Computed values

LAK run on MnNi2Al3 (space group P4/mmm) finished: average DOS within approximately ±0.4 eV of the Fermi level = 0.447 states/eV per atom, largest on-site spin moment = 3.289 μB
SevenNet-0 (machine-learned potential) run on tetragonal Co4Pt4Ni (space group I4/mmm) finished: shear modulus (VRH average) = 68.90 GPa, VRH-averaged elastic modulus E = 187.4 GPa, C11 = 342.1 GPa, C12 = 143.6 GPa, C13 = 194.7 GPa, C33 = 264.9 GPa
vdW-DF2 run on orthorhombic Co3Cu3Bi2 (space group Amm2) (remark: doubtful: it includes the strain energy of another functional's geometry) finished: E_f = 0.6 eV per atom
vdW-DF-cx run on orthorhombic Pt3Cu2Al (space group Cmmm) finished: average DOS within approximately ±0.4 eV of the Fermi level = 0.367 states/eV per atom
r2SCAN run on TiC (space group P-6m2), on the lattice of MoC finished: computed VBM–CBM gap = 0.0 eV
PBEsol run on trigonal Ti2N2O (space group P-3m1) (remark: doubtful: the gap is so narrow that the bands may be inverted) finished: effective mass of electrons = 0.68 m0
r2SCAN run on SiS2 (space group C2221) finished: atomic volume = 24 Å^3/atom [measured: SiS2 (I-42d): volume 21.34 Å³/atom (diffraction)]
SevenNet-0 (machine-learned potential) run on orthorhombic MgPb2SeTe2 (space group Immm) finished: shear modulus (VRH average) = 22.39 GPa, VRH-averaged elastic modulus E = 56.77 GPa, νH = 0.268, polycrystalline longitudinal sound velocity = 3.190 km s⁻¹, S-wave velocity of the polycrystalline material = 1.797 km s⁻¹, θD from elastic constants = 189.8 K
r2SCAN run on triclinic ordered Hf2.5Zr0.5Se4 (space group P1), +1% uniaxial strain along [001] finished: unit cell dimension a = 7.249 Å, unit-cell edge length b = 7.372 Å, lattice parameter c = 7.502 Å, crystal density = 8.685 g/cm^3, average nearest-neighbor distance ⟨dNN⟩ = 2.672 Å, shortest Se nearest-neighbour distance = 2.637 Å
rVV10 run on tetragonal CuFeBi (space group P4/nmm) (remark: without LO-TO splitting) finished: highest Γ-point phonon frequency = 216 cm-1
rVV10 run on triclinic C24H15F6O8NS8 (space group P-1) finished: lowest zone-center optical phonon frequency (negative if imaginary) = -926.6 cm-1
r2SCAN run on infinite-layer SrCuO2 (space group P4/mmm) finished: average DOS within approximately ±0.2 eV of the Fermi level = 0.175 states/eV per atom, average Fermi velocity = 6.883 10⁵ m/s, shear modulus (VRH average) = 72.29 GPa, VRH-averaged elastic modulus E = 181.5 GPa, C11 = 264.9 GPa, C12 = 129.3 GPa
LDA run on tetragonal Sr2HgSn (space group P4/mmm), P4/mmm order with 33% unlike pairs (remark: doubtful: it includes the strain energy of another functional's geometry) finished: configurational energy (Fm-3m ordering taken as zero) = 78.67 meV/atom
optB86b-vdW run on W18O49 (space group P2/m), +0.75% biaxial strain in the (001) plane finished: average DOS within approximately ±0.4 eV of the Fermi level = 0.192 states/eV per atom
r2SCAN run on tetragonal La2Fe2O3S2 (space group I4/mmm), +2.4% uniaxial strain along [110], other dimensions held finished: spin polarization around the Fermi energy = -99.95 %, largest on-site spin moment = 3.555 μB, elastic strain energy = 5.617 meV/atom, σ_uniaxial (tensile > 0) = 4.785 GPa [measured: unstrained La2Fe2O3S2 (anti-Sr2MnO2Mn2Sb2 type, tetragonal, I4/mmm): ordered moment 3.3 μB (for Fe, 1.8 K, neutron powder diffraction)]
MACE-MPA-0 (machine-learned potential) run on monoclinic PdHgCu3 (space group C2/c) finished: lowest zone-center optical phonon frequency (negative if imaginary) = 28.76 cm-1
HSE06 run on tetragonal Ir8Si (space group I4/mmm) finished: E_f = 0.0 eV per atom
LDA run on LiMgPdSn-type CrFeCoGe, -0.8% biaxial strain in the (001) plane finished: average DOS within approximately ±0.2 eV of the Fermi level = 0.783 states/eV per atom, average Fermi velocity = 1.343 10⁵ m/s, spin polarization around the Fermi energy = 96.44 %, largest on-site spin moment = 1.576 μB, MAE per atom (> 0 for easy axis) = 0.015 meV/atom, MCA energy density (+ easy axis, − easy plane) = 0.218 MJ/m³
r2SCAN run on monoclinic Ca3LaRh4Sn8 (space group Cm) finished: atomic volume = 23 Å^3/atom
PBEsol run on Zr5Se4 (space group I4/m) finished: E_f = -1.2 eV per atom
v2-sregTM run on trigonal Co3NiAl4 (space group P3m1) finished: average DOS within approximately ±0.2 eV of the Fermi level = 0.678 states/eV per atom, spin polarization around the Fermi energy = -27.65 %, largest on-site spin moment = 1.603 μB
LAK run on cubic Cs2LiAlH6 (space group Fm-3m), on the lattice of Rb2LiAlH6 finished: effective mass of electrons = 0.48 m0
LDA run on VSe (space group P63/mmc) (remark: not the ground state) finished: average DOS within approximately ±0.2 eV of the Fermi level = 1.200 states/eV per atom, average Fermi velocity = 2.086 10⁵ m/s, spin polarization around the Fermi energy = 63.47 %, largest on-site spin moment = 2.040 μB
HSE06 run on C14 TiCr2, -1% biaxial strain in the (0001) plane finished: average DOS within approximately ±0.4 eV of the Fermi level = 0.441 states/eV per atom, elastic strain energy = 2.919 meV/atom, average in-plane normal stress (+ tensile, − compressive) = -3.575 GPa